- Na2ThGeSe4 (P2/m): r2SCAN+rVV10 atomic volume 25.7 Å^3/atom
- cubic KLaTc2O6 (Fm-3m): r²SCAN atomic volume 12.3 Å^3/atom
- B2 HfRu: r²SCAN atomic volume 16.9 Å^3/atom; vs lab value: volume 16.77 Å³/atom (diffraction)
- cubic Rb2AlCrF6 (Fm-3m): r2SCAN+U atomic volume 14.8 Å^3/atom
- monoclinic Fr2CdPbPo4 (C2): r2SCAN+rVV10 atomic volume 44.9 Å^3/atom
- monoclinic MoP6 (P2/m): PBE atomic volume 16.7 Å^3/atom
- hexagonal CsCoBr3 (P6_3/mmc): PBE atomic volume 32.8 Å^3/atom
- trigonal RhTeCl (P-3m1): r2SCAN+rVV10 atomic volume 23.3 Å^3/atom
- trigonal YGeI (P-3m1): r2SCAN+rVV10 atomic volume 29.4 Å^3/atom
- TeO2 (P3121): r²SCAN atomic volume 15.8 Å^3/atom; vs lab value: TeO2 (P41212): volume 14.70 Å³/atom (diffraction)
- rhombohedral Gd4CON2 (R-3m): r²SCAN atomic volume 15.8 Å^3/atom
- monoclinic Na2Cu2Si2O7 (C2): r²SCAN atomic volume 12.0 Å^3/atom